Computed values

## TiSn3S8 [No. 166]
DD-r²SCANH results
computed band gap: 1.54 eV

## KSnAs [No. 160]
MS2 results
computed band gap: 0.99 eV
experiment: KSnAs (P63mc): band gap 0.65 eV (powder, diffuse reflectance)

## VRh [No. 65], +4.5% biaxial strain in the (100) plane
HISS results
computed band gap: 0.00 eV

## Ca2Au2AsBi [No. 156]
HSE06 results
computed band gap: 0.00 eV

## SnTiGe2Te2 [No. 99], +2.4% uniaxial strain along [001], other dimensions held
TM results
computed band gap: 0.00 eV

## WMoRuNi [No. 25]
PBEsol results
computed band gap: 0.00 eV

## Nb3Ru [Fm-3m]
HISS results
computed band gap: 0.00 eV

## MoPt3 [No. 139]
SCAN+rVV10 results
computed band gap: 0.00 eV

## rock-salt lead selenide [No. 225], +2.25% shear strain between [110] and [001]
LDA results
computed band gap: 0.00 eV
experiment: unstrained PbSe (halite, Fm-3m): band gap 0.26 eV (298 K)

## gallium tantalate [No. 12]
HSE06 results
computed band gap: 5.85 eV
experiment: GaTaO4 (P2/c): band gap 4.61 eV (powder, diffuse reflectance)

## ZnAu2Al [Cm]
HSE06 results
computed band gap: 0.00 eV

## Al3W2V [No. 123], on the lattice of Ta3W2V
HSE06 results
computed band gap: 0.00 eV